Calculated properties

With r2SCAN, we obtain for zincblende GaAs a shear modulus of 48 GPa and a Young's modulus (Y) of 117 GPa. Experiment gives it a shear modulus of 46.6 GPa and a Young's modulus of 120 GPa (zincblende).